First-principles data

Formula  Symmetry  Case  expt.  Theory  Remark  Result
Na2Al2Po3Te  No. 42  -  -  vdW-DF-C09  -  E_form -0.54 eV per atom
Mn2CoSn  No. 216  ε_biax = -2% in the (111) plane  unstrained Mn2CoSn (F-43m): saturation moment per atom 0.745 μB (polycrystal, 5 K, SQUID)  HSE06  doubtful: the run may have ended in a false, metastable or unconverged electronic or spin state  magnetic moment per atom 2.26 μB per atom
Cs2Te  No. 62  -  -  PBEsol  -  ε(0) 9.3
Sc2TiN3  Immm  on the lattice of Sc2ZrN3  -  PBEsol+DMFT  -  highest long-lived on-site d-electron moment in the paramagnetic (PM) phase 0.094 μ_B; largest instantaneous d-electron local moment 1.367 μ_B; quasiparticle mass renormalisation 1.137
In2Ga3BN6  No. 25  -  -  optB88-vdW  -  effective mass of electrons 0.10 m₀
KPd2H  Fd-3m  -  -  mBEEF  -  effective mass of electrons 0.37 m₀
HfZn2Sb  No. 119  -  -  r²SCAN  -  density of states within about 0.2 eV of the Fermi energy 0.327 states/eV per atom; mean magnitude of the group velocity on the Fermi surface 5.965 10⁵ m/s; direction-averaged Drude plasma frequency 4.551 eV; ħω_p,ab 4.928 eV; c-axis unscreened plasma energy 3.682 eV; orientationally averaged ρλ figure of merit 16.85 10⁻¹⁶ Ω m²
ScAgSe2  P2/m  -  -  PET-OMat-S (machine-learned potential)  without LO-TO splitting  highest-frequency Γ mode without LO–TO splitting 256 cm^-1
W3S5Se  No. 156  -  -  optPBE-vdW  -  E_form -0.87 eV per atom
LaAgZnGa2  I-4m2  -  -  MACE-MPA-0 (machine-learned potential)  -  E_form -0.48 eV per atom
BaLaCuO4  No. 107  -  -  r²SCAN  without LO-TO splitting  highest-frequency Γ mode without LO–TO splitting 561 cm^-1
Cd2SnSe2S2  No. 42  -  -  r2SCAN50  doubtful: it includes the strain energy of another functional's geometry  energy relative to the composition-weighted average of Cd2SnSe4 and Cd2SnS4 in their I-42m forms 1.333 meV atom⁻¹
Sr3Sc2O6  No. 139  ε_biax = +1.2% in the (001) plane  -  PBEsol  without LO-TO splitting  highest-frequency Γ mode without LO–TO splitting 682 cm^-1
ZrTiSe2Te2  No. 156  under uniaxial strain of -1% in the [11-20] direction  -  OFR2  -  density of states within about 0.2 eV of the Fermi energy 0.310 states/eV per atom
HgCd3S2Se2  No. 160  -  -  PET-OMAD-S (machine-learned potential)  -  compression modulus 55 GPa
InS  No. 139  -  InS (Pnnm): highest zone-centre phonon 317.6 cm⁻¹ (single crystal, 300 K, Raman scattering)  rev-vdW-DF2  without LO-TO splitting  highest-frequency Γ mode without LO–TO splitting 286 cm^-1
ZnMoSe4  P2/c  -  -  HSE06  -  calculated bandgap 0.00 eV
CoSn2  No. 225  -  CoSn2 (I4/mcm): volume 18.42 Å³/atom (diffraction)  LDA  -  cell volume per atom 18.5 Å3/atom
GeSiO4  Cmmm  -1% biaxial strain in the (001) plane  -  r²SCAN  -  longest Ge–neighbour distance in the first coordination sphere 1.894 Å; strain perpendicular to the (001) plane 0.582 %
w-BN  P63mc  -  -  PET-OMat-S (machine-learned potential)  -  lowest optical phonon frequency at Γ (imaginary shown as negative) 456.2 cm^-1
InAlPSb  P-4m2  -  -  LDA  -  cell volume per atom 26.2 Å3/atom
AgAl2B6  No. 191  -  -  PBEsol  -  E_form 0.18 eV per atom
SrTiO3  No. 74  -  SrTiO3 (Pm-3m): refractive index 2.49 (average index, visible); SrTiO3 (cubic perovskite, Pm-3m): electronic permittivity 5.1 (single crystal, ellipsometry)  PBEsol  -  mean high-frequency relative permittivity 6.319; n_∞ (orientational average) 2.514
Sr2PtAl  No. 160  -  -  AM05  -  density of states within about 0.2 eV of the Fermi energy 0.831 states/eV per atom; mean magnitude of the group velocity on the Fermi surface 4.090 10⁵ m/s
Ir3Zn  No. 123  -  -  SCAN+rVV10  -  cell volume per atom 13.5 Å3/atom
SiO2  No. 122  -  -  r2SCAN+rVV10  doubtful: it includes the strain energy of another functional's geometry  total energy with respect to the C2221 structure -1.77 meV atom⁻¹
KPt2Se3  No. 166  -  -  PET-OMAD-S (machine-learned potential)  -  E_form -0.62 eV per atom
AlW4  No. 87  -  -  EAM (force field)  without LO-TO splitting  highest-frequency Γ mode without LO–TO splitting 308 cm^-1
Cu3TaS3Te  No. 160  +2.25% [0001]/[1-100] shear strain  -  PBEsol  -  calculated bandgap 1.46 eV
Sc2HfAlC  No. 123  -  -  PBEsol  -  electron-phonon resistivity at 300 K 23.9 μΩ·cm
hcp Al  -  -  -  r²SCAN  -  lowest optical phonon frequency at Γ (imaginary shown as negative) 162.7 cm^-1
Cs2Ga2BrCl5  No. 1  -  -  LDA  doubtful: it includes the strain energy of another functional's geometry  E_form -1.63 eV per atom